DFT results

1. Fe4Pd2Pt3 (Fmm2): r2SCAN+rVV10 (remark: doubtful: the cells may differ in a second way, such as a distortion that only some of them made, so their differences needn't come from the stated change) net spin moment 1.62 Bohr magnetons per atom
2. MnNi₅ (Cmmm), (010) surface, 10.5 Å film: DFT-LDA net spin moment 0.83 Bohr magnetons per atom
3. MnGeCl₄ (C2/m), 2D sheet, 1 layer: DFT-LDA net spin moment 0.83 Bohr magnetons per atom
4. Fe₄CoAl₂ (R3̄m), (0001) surface, 17.3 Å film: DFT-LDA net spin moment 1.05 Bohr magnetons per atom
5. TiGaO₃ (R3c): LDA+SOC net spin moment 0.20 Bohr magnetons per atom
6. VSn₂S₂Se₄ (Cm), 2D sheet, 2 layers: rVV10 net spin moment 0.08 Bohr magnetons per atom
7. Cr₆Rh₅Pt (Immm), (001) surface, 11.2 Å film: r2SCAN meta-GGA net spin moment 1.47 Bohr magnetons per atom
8. Li₃CeSb₂ (P3̄m1), (101̄0) surface, 3.9 Å film: PBEsol+SOC net spin moment 0.16 Bohr magnetons per atom
9. Co₂PtNiAl₂ (P4mm): PBEsol+SOC net spin moment 0.24 Bohr magnetons per atom
10. Fe3Ga2Ge4 (Cmcm): r2SCAN meta-GGA (remark: doubtful) net spin moment 0.27 Bohr magnetons per atom
11. MnCu₂Al Heusler alloy, (110) surface, 4.1 Å film: HSE06 hybrid DFT net spin moment 1.17 Bohr magnetons per atom
12. ScFeCo₂Sb₂ (Pmn2₁): BEEF-vdW net spin moment 0.50 Bohr magnetons per atom
13. Gd₃ScCu₁₆Ga₄ (P4̄3m): DFT (PBEsol) net spin moment 0.88 Bohr magnetons per atom
14. σ-Ni₂P₂O₇, (010) surface, 14.7 Å film: DFT (PBEsol) (remark: not the ground state) net spin moment 0.36 Bohr magnetons per atom
15. Ni₂Cu (I4₁/amd): r2SCAN meta-GGA net spin moment 0.38 Bohr magnetons per atom
16. Y2CrCo2Al (C2/m): r2SCAN meta-GGA net spin moment 0.74 Bohr magnetons per atom
17. Mn2Si3Ge (Amm2): DFT (PBEsol) net spin moment 0.31 Bohr magnetons per atom
18. BaMoF₆ (R3̄m), (112̄0) surface, 3.7 Å film: r2SCAN+D3(BJ)-ATM net spin moment 0.25 Bohr magnetons per atom
19. FeF2 (Pbcn), (010) surface, 11.5 Å film: DFT (PBEsol) (remark: not the ground state) net spin moment 1.33 Bohr magnetons per atom
20. FeCoNi10 (C2/m): DFT (PBEsol) (remark: doubtful: two programs disagree under PBEsol) net spin moment 0.88 Bohr magnetons per atom
21. Fe₃Co₂Ni (P4mm), (110) surface, 3.5 Å film: HISS net spin moment 2.33 Bohr magnetons per atom
22. TaCo₂Al (Fm3̄m): OFR2 net spin moment 0.50 Bohr magnetons per atom [experiment: saturation moment per atom 0.375 μB]
23. Sc₂CrF₈ (C2/m), (110) surface, 15.3 Å film: r2SCAN+rVV10 net spin moment 0.36 Bohr magnetons per atom
24. Mn₂AlO₆ (P3̄1m), (101̄0) surface, 12.2 Å film: DFT (PBEsol) net spin moment 0.56 Bohr magnetons per atom
25. Cs4CrSe2S2 (C2): r2SCAN meta-GGA net spin moment 0.22 Bohr magnetons per atom
26. TiPt₂Al₄ (R3̄m): MVS net spin moment 0.13 Bohr magnetons per atom
27. Ba₃Pd₂PtMn₃Ga₃ (Cm): r2SCAN meta-GGA net spin moment 1.00 Bohr magnetons per atom
28. Pb2FeTaO6 (I4/m), (100) surface, 11.2 Å film: rMS-RPBEl (remark: not the ground state) net spin moment 0.50 Bohr magnetons per atom
29. Ti₃AlIr₄Co₁₆ (P4̄3m): DFT (PBEsol) net spin moment 1.00 Bohr magnetons per atom
30. HfNbMnCo (F4̄3m), (110) surface, 4.3 Å film: optB88-vdW net spin moment 0.44 Bohr magnetons per atom
31. Nb₄SiBi₂, (100) slab, about 10 Å thick (on the ordered crystal's own axes), with V for the outermost Nb: HSE06 hybrid DFT net spin moment 0.28 Bohr magnetons per atom
32. LaCoBC (P4/nmm), (100) surface, 9.3 Å film: DFT (PBEsol) net spin moment 0.09 Bohr magnetons per atom